Calculated properties

formula & symmetry & system & theory & remark & result & experiment \\
\hline
S3Sb2 & P2_1/m & (101)-oriented surface, terminated by S over Sb & r2SCAN+rVV10 & - & specific surface energy 0.20 J/m2 & - \\
alpha-CaF2 & - & lanthanum-yttrium pair (La_Ca–Y_Ca) & HSE06 & - & E_bind (La_Ca^{•} + Y_Ca^{•} -> (La_Ca–Y_Ca)^{••}, positive means attraction) -0.52 eV; E_bind (La_Ca^{×} + Y_Ca^{•} -> (La_Ca–Y_Ca)^{•}, positive means attraction) 0.14 eV & - \\
Al3As2CuSe2 & P-4m2 & magnesium substituting for copper (Mg_Cu) & HSE06 & - & donor level (+1/0) above Ev 1.98 eV; donor level (+1/0) below Ec 0.05 eV & - \\
As2Sc5Se & Pnma & (010)-oriented surface, terminated by As over Sc & r2SCAN & - & shift of the outer As atoms toward the vacuum, relative to the slab midplane -0.16 angstrom & - \\
scandium chromium fluoride ScCrF6 & Fm-3m & (100)-oriented surface, terminated by F over ScCrF4, from the bulk band edges & r2SCAN+U & - & ionization potential (IP) 8.97 eV & - \\
Ca3Si2O7 & P21/c & - & r2SCAN & - & convex hull distance ΔE_hull 5 meV atom⁻¹; cohesive energy per atom 6.26 eV/atom; ρ 2.98 g/cc & density = 2.988 g/cm³ (298 K) \\
BaAl4S7 & Pmn21 & - & r2SCAN & - & formation energy from the elements -1.53 eV/atom & - \\
Sr2B5O9(OH)·H2O & P1 & lithium substituting for strontium (Li_Sr), Wyckoff 1a (0.0, 0.81, 0.48), at the chemical potential limit that most favors the defect & r2SCAN with HSE06 band edges & further charges may be stable & formation energy with the Fermi level at midgap 0.20 eV & - \\
ferroelectric orthorhombic HfO2 & - & silicon-titanium pair (Si_Hf–Ti_Hf) & HSE06 & - & E_bind (EF = Ev + Eg/2, positive means attraction) 0.47 eV; E_bind (neutral pair from neutral constituents, positive means attraction) 0.47 eV & - \\
paraelectric hexagonal MnO3Y & - & - & r2SCAN+U & - & shortest Mn–O distance 1.86 angstrom; shortest Y–O distance 2.28 angstrom & - \\
strontium calcium arsenide SrCa8As6 & R-3 & oxygen substituting for arsenic (O_As) & r2SCAN+rVV10 with HSE06 band edges & - & donor level (+1/0) above Ev 1.44 eV; donor level (+1/0) below Ec 0.61 eV; acceptor level (0/-1) above Ev 1.93 eV; acceptor level (0/-1) below Ec 0.12 eV & - \\
C12H16CaK2N12O16 & C2/m & La on Ca's site, in equilibrium with the phases into which the crystal would decompose & r2SCAN+rVV10 with HSE06 band edges & further charges may be stable & formation energy with the Fermi level at midgap 0.79 eV & - \\
Hf3GeO8 & P-43m & neutral O vacancy, site 4e at 0.2 0.2 0.2, O-rich & r2SCAN & - & energy of formation with atoms fixed at their unrelaxed positions 5.58 eV; change in total magnetic moment 0.0 μ_B & - \\
GeSSe & P2_1/c & interstitial selenium (Se_i) & r2SCAN+rVV10 with HSE06 band edges & - & N_unpaired (q = +1) 1; N_unpaired (q = 0) 0.00 & - \\
LiTaF6 & R-3 & Hf on Ta's site & r2SCAN with HSE06 band edges & further charges may be stable & spectral width of the emission at T = 300 K (e⁻ capture, initial q = 0) 0.86 eV & - \\
SSeW & P-3m1 & niobium substituting for tungsten (Nb_W) & r2SCAN+rVV10 with HSE06 band edges & - & acceptor level (0/-1) above Ev 0.10 eV; acceptor level (0/-1) below Ec 1.29 eV & - \\
S2I2O11 & P21/c & O vacancy, site 4e at 0.08 0.67 0.68, in equilibrium with the phases into which the crystal would decompose & r2SCAN+rVV10 with HSE06 band edges & further charges may be stable & formation energy in the +2 charge state with the Fermi level at the valence band maximum -2.54 eV; formation energy in the +1 charge state with the Fermi level at the valence band maximum -0.93 eV; formation energy in the 0 charge state with the Fermi level at the valence band maximum 0.53 eV & - \\
Br4GeHg & C2/m & - & HSE06 & - & theoretical band gap of the monolayer 2.57 eV & - \\
chromium phosphide Cr3P & I-4 & - & r2SCAN & - & formation energy from the elements -0.26 eV/atom & formation enthalpy = -184.2 kJ/mol (powder, 298.15 K, Knudsen effusion and DSC) \\
Cd0.5Mn0.5Se & F-43m & random-alloy phase & r2SCAN+rVV10 & - & formation energy from the elements -0.81 eV/atom & - \\
monoclinic GeP & - & germanium vacancy defect (Vac_Ge), Wyckoff site 4i, x = 0.25, y = 0, z = 0.71 & r2SCAN+rVV10 with HSE06 band edges & further charges may be stable & emission bandwidth at 300 K for hole capture by a center of charge -2 0.26 eV & - \\
titanium oxide Ti6O & P-31c & isolated Co solute atom & r2SCAN & it replaces Ti & solution energy at the solubility limit 1.92 eV; volume difference relative to the pure host -3.4 Å³ per solute atom; impurity moment μ_imp 1.5 μ_B & - \\
wurtzite GaN & P63mc & F on N's site next to interstitial H & HSE06 & - & E_bind (F_N^{••} + H_i^{•} -> (F_N–H_i)^{•••}, positive means attraction) -0.80 eV; E_bind (F_N^{×} + H_i^{•} -> (F_N–H_i)^{•}, positive means attraction) 2.20 eV & - \\
O6Se2Ti & P2_1/c & lithium interstitial (Li_i) & HSE06 & further charges may be stable & donor level (+1/0) above Ev 3.42 eV; donor level (+1/0) below Ec 0.61 eV & - \\
LaCuO2 & P63/mmc & (10-11) surface, ending in half a plane of La over O, from the bulk band edges & r2SCAN & - & CBM depth below vacuum 0.62 eV & - \\
orpiment (As2S3) & P2_1/c & fluorine substituting for sulfur (F_S), 4e (0.06, 0.71, 0.12), under optimal growth conditions for forming this defect & r2SCAN+rVV10 with HSE06 band edges & - & formation energy in the +1 charge state with the Fermi level at the valence band maximum -0.11 eV; formation energy in the 0 charge state with the Fermi level at the valence band maximum 1.19 eV; formation energy in the -1 charge state with the Fermi level at the valence band maximum 3.11 eV & - \\
strontium tin sulfide Sr3SnS4 & I4/mmm & (101)-oriented surface, terminated by half a layer of SnS over SrS, from the bulk band edges & r2SCAN+rVV10 & - & ionization potential (IP) 4.24 eV & - \\
lanthanum gallium tantalum oxide La3Ga5TaO14 & P321 & (10-10)-oriented surface, terminated by O over GaO & r2SCAN & - & WF 3.29 eV & - \\
MnO6Se2 & P2_1/c & (010)-oriented surface, terminated by O over O, Se, O and Mn, from the bulk band edges & HSE06 & - & ionization potential (IP) 10.23 eV & - \\
thortveitite (O7Sc2Si2) & C2/m & small electron polaron & r2SCAN & - & trapping energy 0.48 eV; energy level below the conduction band minimum 1.47 eV; energy cost of the lattice distortion 0.99 eV; activation energy for hopping 0.23 eV & - \\
L10 RhV & - & (100)-oriented surface, terminated by half a layer of Rh over V & r2SCAN & - & shift of the outer Rh atoms toward the vacuum, relative to the slab midplane -0.18 angstrom & - \\
α-Al2O3 & R-3c & chlorine-oxygen pair (Cl_O–O_i) & HSE06 & Cl_O–O_i(+5) can rearrange into a lower defect; Cl_O–O_i(+5) has rearranged away from the named sites; Cl_O–O_i(+5) may not be converged & metastable transition level (+5/+4) above Ev 0.34 eV; metastable transition level (+5/+4) below Ec 7.77 eV & - \\